DFT results

Compound	Space group	Case	Theory	Remark	Result	experimental value
monoclinic SrH2PbO2Br2	Cm	-	PBEsol	-	mean electronic dielectric constant ε_∞ 4.197; orientationally averaged refractive index in the long-wavelength limit 2.049	-
hexagonal CeSH	P6_3/mmc	-	PET-OMat-S (machine-learned potential)	-	volume per atom 16.8 Å³/atom	-
hexagonal LuHfN	P-6m2	-	HSE06	-	volume per atom 16.8 Å³/atom	-
rhombohedral KCuAgBiCl6	R3	-	M08-HX	-	calculated energy band gap 6.72 eV	-
3R-niobium disulphide	-	shear strain of +1.5% between the [11-20] and [0001] directions	HSE06+D3(BJ)	without LO-TO splitting	highest Γ-point phonon frequency 411 cm^-1	unstrained NbS2 (3-layer polytype, R3m): highest zone-centre phonon = 450 cm⁻¹ (Raman spectroscopy)
In2PSb	R3m	-	HSE06	-	average DOS within approximately ±0.2 eV of the Fermi level 0.019 states/eV per atom	-
TiVSn2O8	Immm	-	PBEsol	-	volume per atom 11.1 Å³/atom	-
Hf2NiAl	Pmm2	-	r²SCAN	-	ΔH_f -0.29 eV atom⁻¹	-
monoclinic Ba6Se3TeS2	C2/m	-	AM05	doubtful	effective mass of electrons 0.43 m_e	-
tetragonal ZrNbCO	P4/mmm	same cell size and shape as ZrNbCN	PBEsol	-	ab-plane ρ × λ 6.044 10⁻¹⁶ Ω m²; out-of-plane (c-axis) ρλ product 13.08 10⁻¹⁶ Ω m²	-
cubic Sc3NbO	Pm-3m	-	MACE-MPA-0 (machine-learned potential)	-	isotropic shear modulus μ (Hill approximation) 38.76 GPa; modulus of elasticity (Hill average) 103.0 GPa; second-order elastic constant C11 127.6 GPa; second-order elastic constant C12 87.23 GPa; second-order elastic constant C44 59.86 GPa; ν_VRH 0.329	-
cubic pyrochlore calcium pyrotantalate	-	-	PBEsol	-	volume per atom 12.8 Å³/atom	volume = 12.67 Å³/atom (diffraction)